Simulation summary

Q: What does GGA-PBEsol give for LiPdAl2 (Fm-3m)?
A: The mean atomic volume is 13.8 A^3/atom.
In experiments on LiPdAl2 (Fm-3m), the volume is 13.81 Å³/atom (diffraction).

Task: estimate the GGA-PBE result for rock-salt ScAs (Fm-3m).
Answer: mean atomic volume 20.6 A^3/atom
Experiment gives ScAs (Fm-3m) a volume of 20.39 Å³/atom (diffraction).